Computed values

We ran PBEsol on a thin (10-10)-oriented layer of YbAuSb (≈8 Å thick, Au → Ag substitution at the outermost Au sites) and found that its calculated electronic band gap is 0.00 eV.
We ran HSE06 on a monoclinic SrV3O8(100) slab (C2/m) (d_slab = 4.3 Å) (remark: doubtful: differences from other cells or methods may come from unequal k-meshes, smearings or other settings) and found that its calculated electronic band gap is 1.71 eV.
When a cubic MgLa2Al(110) slab (Fm-3m) (d_slab = 5.4 Å) is calculated with HSE12s, the calculated electronic band gap is 0.00 eV.
We ran HISS+SOC on triclinic Ti2Mo2C3 (P-1) and found that its calculated electronic band gap is 0.00 eV.
When a monoclinic In5Sn2(001) slab (C2/m) (d_slab = 7.4 Å) is calculated with PBEsol, the calculated electronic band gap is 0.00 eV.
When the (101) surface of Ti4NbGa3 (I4/mcm) (9.0 Å film) is calculated with HSE06, the calculated electronic band gap is 0.00 eV.
When a monoclinic Ba2Hf3O8(110) slab (C2/m) (d_slab = 17.1 Å) is calculated with r2SCAN (remark: doubtful: two programs disagree under PBEsol), the calculated electronic band gap is 4.09 eV.
We ran HSE06 on a monoclinic Ta3WMo(010) slab (C2/m) (d_slab = 9.1 Å) and found that its calculated electronic band gap is 0.00 eV.
When a rhombohedral PdSe(11-20) slab (R3m) (d_slab = 15.9 Å) is calculated with PBEsol, the calculated electronic band gap is 0.00 eV. When PdSe (B34, P42/m) is measured, the band gap is 0.2 eV (polycrystal, thermal gap, n-type).
When a monoclinic K2CdSbH(010) slab (P21/m) (d_slab = 7.2 Å) is calculated with HSEsol, the calculated electronic band gap is 1.83 eV.
We ran HSE06 on an orthorhombic Cu2SnS3(010) slab (Imm2) (d_slab = 11.4 Å) and found that its calculated electronic band gap is 0.85 eV.
When a freestanding sheet of monoclinic Ga4TeSeS2 (Pm) (1 layer thick) is calculated with GW (G0W0 from r2SCAN), the calculated electronic band gap is 3.09 eV.
We ran HSE06 on the (001) surface of KGaH2 (Cmcm) (4.5 Å film) and found that its calculated electronic band gap is 1.93 eV.
When a tetragonal Sc5Ir4In(110) slab (P4/mmm) (d_slab = 4.4 Å) is calculated with vdW-DF2, the calculated electronic band gap is 0.00 eV.
When a trigonal Co2AuCu3Sn6(11-20) slab (P312) (d_slab = 7.0 Å) is calculated with LDA, the calculated electronic band gap is 0.00 eV.
We ran HSE06 on monoclinic AlIn2GaTeSeS2 (Pm) and found that its calculated electronic band gap is 1.65 eV.
We ran HSE06 on tetragonal Ag2CuTaTe4 (P-42m) and found that its calculated electronic band gap is 1.89 eV.
We ran LDA on a trigonal Mg2Ti4CN(11-20) slab (P-3m1) (d_slab = 7.6 Å) and found that its calculated electronic band gap is 0.00 eV.
When an orthorhombic SmSeO3Cl(010) slab (Pnma) (d_slab = 7.1 Å) is calculated with PBEsol (remark: doubtful: the gap is so narrow that the bands may be crossed or inverted), the calculated electronic band gap is 0.10 eV.
We ran sX-LDA on a thin (001)-oriented layer of InSn2 (≈7 Å thick, Sn → Pb substitution at the outermost Sn sites) and found that its calculated electronic band gap is 0.00 eV.
When HfTi3Ga2Si4 (Cm) is calculated with r2SCAN, the calculated electronic band gap is 0.00 eV.
When a thin (111)-oriented layer of Mg3Ga (≈12 Å thick, Ga → Y substitution at the outermost Ga sites) is calculated with HISS, the calculated electronic band gap is 0.00 eV.
When a tetragonal Sc2In3(100) slab (P4/m) (d_slab = 17.7 Å) is calculated with HSE06, the calculated electronic band gap is 0.00 eV.
When a tetragonal WCo2Ni(100) slab (I4/mmm) (d_slab = 9.0 Å) is calculated with HSE06, the calculated electronic band gap is 0.00 eV.
We ran HSE06 on an orthorhombic Ca2Pd2Ag(100) slab (Immm) (d_slab = 8.9 Å) and found that its calculated electronic band gap is 0.00 eV.
We ran HSE06 on a hexagonal Nb2PtGa3(10-10) slab (P63/mmc) (d_slab = 8.9 Å) and found that its calculated electronic band gap is 0.00 eV.
We ran HSE06 on a trigonal Na3Bi(0001) slab (P-3c1) (d_slab = 14.4 Å) and found that its calculated electronic band gap is 0.41 eV. When Na3Bi (bilayer (two triple layers), (001) oriented, P63/mmc) is measured, the band gap is 0.41 eV (few layers, film, 2 layers, 5 K, scanning tunnelling spectroscopy).
When a hexagonal Mg2NiSi(11-20) slab (P63/mmc) (d_slab = 8.2 Å) is calculated with HISS, the calculated electronic band gap is 0.00 eV.
We ran HISS on monoclinic Ca3Y3As2PS3 (Cm) and found that its calculated electronic band gap is 1.38 eV.
We ran HSE06 on the (010) surface of WAs2 (Cmc21) (11.7 Å film) and found that its calculated electronic band gap is 0.00 eV.
We ran HSE06 on a thin (001)-oriented layer of Ir2Rh (≈11 Å thick, Rh → Ag substitution at the outermost Rh sites) and found that its calculated electronic band gap is 0.00 eV.
When a tetragonal CdSn4Te5(100) slab (I4/m) (d_slab = 14.8 Å) is calculated with HSE06 (remark: doubtful), the calculated electronic band gap is 0.22 eV.